{"compound": "zinc monosulfide", "space_group": "P6_3mc", "system": "(0001) in-plane biaxial strain of +2%", "measured": "unstrained ZnS (4-layer polytype, P63mc): volume = 19.81 Å³/atom (diffraction)", "method": "r2SCAN", "volume [Å³/atom]": 20.1}